Computed values

[DFT-r2SCAN] Ba1 O6 Ru1 Sb1 (P312): calculated band gap = 0.7 eV
[HSEsol+SOC] Cd1 Cu2 Sc4 Zn1 (R-3m), biaxial ε∥ = +0.75%, (0001) plane: calculated band gap = 0.0 eV
[DFT-PBEsol] Ba1 Se1 (P6_3/mmc): calculated band gap = 1.6 eV [experimental value: Ba1 Se1 (Fm-3m): band gap 3.58 eV]
[GW (G₀W₀@r²SCAN)] Al2 Bi1 La1 O6 (P-3m1): calculated band gap = 3.5 eV
[DFT-PBEsol] C1 N3 Ti2 V2 (Cmmm): calculated band gap = 0.0 eV
[OFR2] Cu8 Ru1 (I4/mmm): calculated band gap = 0.0 eV
[DFT-HSE06] Ni3 Si1 (Pm-3m), biaxial ε∥ = -1%, (110) plane: calculated band gap = 0.0 eV [experimental value: unstrained Ni3 Si1 (Pm-3m): band gap 0 eV (metallic, no gap)]
[DFT-HSE06] Mn1 Nb1 O3 (R-3c), ferromagnetic: calculated band gap = 0.0 eV